DFT results

| Formula | Space group | System | Theory | Remark | Result | measured |
|---|---|---|---|---|---|---|
| Cd2Hg2SSe3 | Pm | Br substituting for S, 1 in 4 | LDA | - | calculated ε(lowest unoccupied) − ε(highest occupied) 0.000 eV | - |
| Cd3Hg2STe4 (11-20) | R3m, No. 160 | 6.8 Å thick | HSE | - | surface energy 0.20 J m⁻² | - |
| CaMoO5Si | C2/c, No. 15 | neutral O vacancy (V_O) (site 3 of 3), 32-atom host supercell | r²SCAN | doubtful | cell spin magnetic moment 8 Bohr magnetons | - |
| V3InC2 | P63/mmc | neutral In-on-V antisite (3-fold site), 48-atom cell | HSE | - | average DOS within approximately ±0.4 eV of the Fermi level 0.405 states/eV per atom | - |
| Al5Mn2Y | I4/mmm, No. 139 | neutral Y-on-Al antisite defect (Y_Al) (12-fold site), 32-atom host supercell | GGA-PBEsol | - | average DOS within approximately ±0.4 eV of the Fermi level 0.589 states/eV per atom; spin polarisation in the vicinity of the Fermi level -23.66 %; highest spin moment of any atom 2.171 Bohr magnetons | - |
| AgAl6Cu4Ni | I4/mmm, No. 139 | - | revTPSS | doubtful: it includes the strain energy of another functional's geometry | excess enthalpy over a mechanical mixture of P4/mmm Cu2NiAl3 and P4/mmm Cu2AgAl3 33.46 meV per atom | - |
| AgIn8 | I4/mmm | (110) surface, 13.9 Å film | HSE03 | - | calculated energy gap 0.00 eV | - |
| Al2FeMn (100) | I-4m2, No. 119 | 7.2 Å thick | GGA-PBEsol | - | mean NN distance 2.522 Å; separation of the film's two opposite outermost atomic planes 5.502 Å; minimum atomic pair distance r_min 2.449 Å | - |
| Ca2InLaSe4 | P2/m, No. 10 | - | GGA-PBEsol | - | enthalpy of formation -1.62 eV/atom | - |
| Cd2MgSe2Te | P3m1, No. 156 | neutral Se-on-Te antisite defect (Se_Te), pure-element reservoirs, 24-atom supercell | PBEsol+D3(BJ) | doubtful: it includes the strain energy of another functional's geometry | defect formation energy -0.40 eV | - |
| Ag3AuS2 (010) | Ibam, No. 72 | 19.0 Å thick | HSE | - | ionization energy 5.16 eV | - |
| N2NaTa (110) | I-42d, No. 122 | 7.5 Å thick | GGA-PBEsol | - | electron affinity 2.88 eV | - |
| Mn2RuSn | F-43m | (110) surface, 4.3 Å film | PBEsol+DMFT | - | largest lasting magnetic moment of any d shell in the paramagnetic regime 3.791 Bohr magnetons; largest instantaneous d-electron local moment 3.906 Bohr magnetons | - |
| CaO3Zr | - | slab cut parallel to the (010) plane, roughly 10 angstroms thick, using the ordered phase's crystallographic axes, outermost calcium atoms replaced by zinc | HISS | - | calculated energy gap 4.49 eV | - |
| Mo4PtTa5 (101) | P4/mmm, No. 123 | 6.3 Å thick | optB88-vdW | - | vacuum work function 3.98 eV | - |
| BeCdTe3Zn (11-20) | P3m1, No. 156 | 8.5 Å thick | HSE12 | - | ionization energy 5.98 eV | - |
| Fe2Ru2V3 | R-3m, No. 166 | - | r2SCAN-L | - | average DOS within approximately ±0.2 eV of the Fermi level 0.994 states/eV per atom; spin polarisation in the vicinity of the Fermi level 9.45 %; highest spin moment of any atom 2.312 Bohr magnetons | - |
| CuMg3PtY3Zn | P3, No. 143 | neutral Y-on-Mg antisite defect (Y_Mg), 27-atom host supercell | HSE | - | average DOS within approximately ±0.4 eV of the Fermi level 0.630 states/eV per atom | - |
| InMg3 | P63/mmc, No. 194 | Pb substitutional on In (Pb_In), sublattice concentration 1/12 | r2SCAN+rVV10 | doubtful | energy of substitution 0.15 eV | - |
| InSnZn | F-43m, No. 216 | Li substitutional on Zn (Li_Zn), sublattice concentration 1/8 | GGA-PBEsol | - | average DOS within approximately ±0.4 eV of the Fermi level 0.406 states/eV per atom | - |
| B2W3 (101) | P4/mbm, No. 127 | 7.0 Å thick | GGA-PBEsol | - | surface energy 3.69 J m⁻² | - |
| MgP4Si2Zn | I-4, No. 82 | Sn substitutional on P (Sn_P), sublattice concentration 1/16 | DD-PBE0 | doubtful: the run may have ended in a false, metastable or unconverged electronic or spin state | calculated maximum gap around the Fermi energy 0.424 eV; calculated ε(lowest unoccupied) − ε(highest occupied) 0.000 eV; cell spin magnetic moment 0.500 Bohr magnetons; highest spin moment of any atom 0.100 Bohr magnetons | - |
| Al5Co4Nb (110) | P4/mmm, No. 123 | 4.0 Å thick | r²SCAN | - | mean NN distance 2.447 Å; separation of the film's two opposite outermost atomic planes 2.069 Å; minimum atomic pair distance r_min 2.407 Å | - |
| GdNbO4 | I41/a | (001) surface, 5.5 Å film | N12 | doubtful: it includes the strain energy of another functional's geometry | surface energy 0.71 J m⁻² | - |
| Ni4Pd4Rh (110) | I4/mmm, No. 139 | 11.2 Å thick | r²SCAN | doubtful | spin polarisation in the vicinity of the Fermi level -64.91 % | - |
| KV3O8 | P21/m | - | r2SCAN+D3(BJ) | - | calculated maximum gap around the Fermi energy 2.314 eV; calculated ε(lowest unoccupied) − ε(highest occupied) 2.314 eV | band gap = 1.91 eV (powder, diffuse reflectance) |
| B4S4Se3Te | P1, No. 1 | - | r2SCAN+D3(BJ) | - | volume per atom 23.7 A^3/atom | - |
| Pt13Ag3 | P-6m2 | neutral Ag vacancy (site 1 of 2), 48-atom cell, Pt-rich | HSE | doubtful: it includes the strain energy of another functional's geometry | defect formation energy 1.20 eV | - |
| KCaBiI6 | P312 | (11-20) surface, 11.8 Å film | HSE | - | ionization energy 6.83 eV | - |
| GaSe2Tl (100) | I4/mcm, No. 140 | 11.9 Å thick | SevenNet-0 (machine-learned potential) | - | surface energy 0.09 J m⁻² | - |
| Mg3RuSc2 | P4/mmm, No. 123 | Cd substitutional on Mg (Cd_Mg) (next to 12 Mg), sublattice concentration 1/27 | LDA | doubtful: it includes the strain energy of another functional's geometry | energy of substitution -0.33 eV | - |
| BLaMn2Si2 | P4/mmm, No. 123 | Sn substitutional on Si (Sn_Si), sublattice concentration 1/8 | r²SCAN | - | lattice parameter a 4.017 Å; length of lattice vector c 5.589 Å; mean dopant–neighbour distance over the 6 closest atoms 2.692 Å; change in average atomic volume 2.781 % | - |